Calculated properties

Fe4IrPdGe2 [P-4m2] by SevenNet-l3i5 (machine-learned potential) (remark: doubtful: it relaxed to a cell whose proportions differ from the given one's by over 8%) => atomic volume 13.1 Å3/atom
ScSb [P63/mmc], started as NiAs type by GGA-PBEsol => atomic volume 25.1 Å3/atom [observed: ScSb (Fm-3m): volume = 25.05 Å³/atom (diffraction)]
SrGeCl6 [R-3m] by PET-MAD-S 1.6 (machine-learned potential) => K_0 15 GPa
Ge2Sn7C3 [Cm] by r²SCAN+rVV10 => density of states N(E) averaged over approximately E_F ± 0.4 eV 0.275 states/eV per atom
Mg5In [Amm2] by r²SCAN => atomic volume 22.6 Å3/atom
BeAg2SiTe3S [P1] by GGA-PBEsol => atomic volume 24.8 Å3/atom
CoNi3Si4 [Pmc2_1], under biaxial strain of -4.5% in the (001) plane by r²SCAN => atomic volume 11.2 Å3/atom
Zr3CrAl2C2 [P3m1] by PBEsol+DMFT => maximum long-time d-shell magnetic moment in the paramagnetic phase 1.058 μ_B, largest equal-time local magnetic moment of any d shell 2.257 μ_B, quasiparticle mass enhancement 1.633
LaRuFeSi2 [I-4m2] by HSE => ΔH_f -0.57 eV atom⁻¹
Cs2KYBr6 [Fm-3m], +3.6% biaxial strain in the (001) plane by r²SCAN (remark: doubtful) => harmonic average of the effective mass of holes over crystal directions 2.007 m_e
TiNbAl6 [Cmme], under 4 GPa by r²SCAN => atomic volume 15.2 Å3/atom
Ti3Co4 [I4/mmm] by SevenNet-l3i5 (machine-learned potential) (remark: doubtful: it relaxed to a cell whose proportions differ from the given one's by over 8%) => Voigt–Reuss–Hill shear modulus 62.32 GPa, modulus of elasticity (Hill average) 171.2 GPa, c11 272.6 GPa, c12 193.8 GPa, c13 197.9 GPa, c33 302.6 GPa